DFT results

Ga3AlP2As2 (Fmm2), +0.5% biaxial strain in the (100) plane
functional: hybrid DFT (HSE06)
calculated band gap: 1.9 eV

orthorhombic Ca₃SiO (Pnma)
functional: hybrid DFT (HSE06)
calculated band gap: 0.7 eV
experiment: band gap = 0.87 eV (powder, diffuse reflectance)